DFT results

| Compound | Symmetry | System | Method | Remark | Result | lab value |
|---|---|---|---|---|---|---|
| cobalt nickel silicide CoNiSi2 | No. 26 | neutral Si vacancy (next to 2 Co, 4 Ni and 2 Si), supercell of 32 atoms | DFT (r2SCAN) | - | electronic density of states near the Fermi level (within about 0.4 eV) 0.419 states/eV per atom | - |
| W2Mo2SSe7 | No. 8 | neutral Li interstitial, 24-atom cell, chemical potentials of the pure elements | r²SCAN+D3(BJ) | doubtful: it includes the strain energy of another functional's geometry | E_f -0.40 eV | - |
| hafnium zirconium titanium oxide HfZrTi2O8 | No. 119 | neutral O vacancy (site 2 of 2), supercell of 36 atoms | DFT (PBEsol) | - | calculated maximum gap around the Fermi energy 2.665 eV; calculated E_gap (HOMO-LUMO) 0.555 eV | - |
| W2S3Se | Pmm2 | - | PBE+D3(BJ) | - | cell length a 3.185 angstrom; unit cell dimension b 12.34 angstrom; unit-cell edge length c 5.512 angstrom | - |
| SnGeSi4O12 | No. 5 | - | DFT (PBEsol) | - | average volume per atom 13.6 Å³ per atom | - |
| SiO2 (silicon(IV) oxide) | No. 33 | - | MACE-MPA-0 (machine-learned potential) | - | average volume per atom 15.7 Å³ per atom | SiO2 (P3221): volume = 12.57 Å³/atom (diffraction) |
| In6P5As | No. 21 | Ga-for-In substitution (next to 1 As and 3 P), substitution level 1/12 | PET-OMat-S (machine-learned potential) | - | energy of substitution -0.22 eV | - |
| sudburyite (palladium monoantimonide) | No. 194 | (10-10) facet, 3.6 Å thick layer | DFT (PBE) | - | calculated bandgap energy 0.00 eV | bulk PdSb (B8_1, P63/mmc): band gap = 0 eV (a metal, no gap) |